{"compound": "Bi2S2Se", "space_group": "#62", "method": "r2SCAN+rVV10", "enthalpy of formation [eV/atom]": -0.45}
{"compound": "Nb4NiSe8", "space_group": "#194", "method": "r2SCAN", "enthalpy of formation [eV/atom]": -0.95}
{"compound": "Pt4Cu7", "space_group": "P-1", "method": "r2SCAN", "enthalpy of formation [eV/atom]": -0.13}
{"compound": "FGdMoO4", "space_group": "#14", "method": "r2SCAN+U", "enthalpy of formation [eV/atom]": -2.96}
{"compound": "orthorhombic lutetium molybdate", "method": "HSE06", "enthalpy of formation [eV/atom]": -2.57}
{"compound": "Ca5Sb2Te2", "space_group": "#64", "method": "r2SCAN", "enthalpy of formation [eV/atom]": -1.51}
{"compound": "AsSeZr", "space_group": "#71", "method": "r2SCAN", "enthalpy of formation [eV/atom]": -1.28}
{"compound": "In24O56TaV7", "space_group": "#42", "method": "r2SCAN", "enthalpy of formation [eV/atom]": -2.04}
{"compound": "BMnO3", "space_group": "#15", "method": "r2SCAN+U", "enthalpy of formation [eV/atom]": -2.35}
{"compound": "CFe2Ge2Lu2", "space_group": "#12", "method": "r2SCAN", "enthalpy of formation [eV/atom]": -0.55}
{"compound": "B20 GaPd", "method": "r2SCAN", "enthalpy of formation [eV/atom]": -0.66, "measured": "formation enthalpy -143.2 kJ/mol (powder, direct synthesis calorimetry)"}
{"compound": "Au3Bi5Na2", "space_group": "#36", "method": "r2SCAN+rVV10", "enthalpy of formation [eV/atom]": -0.13}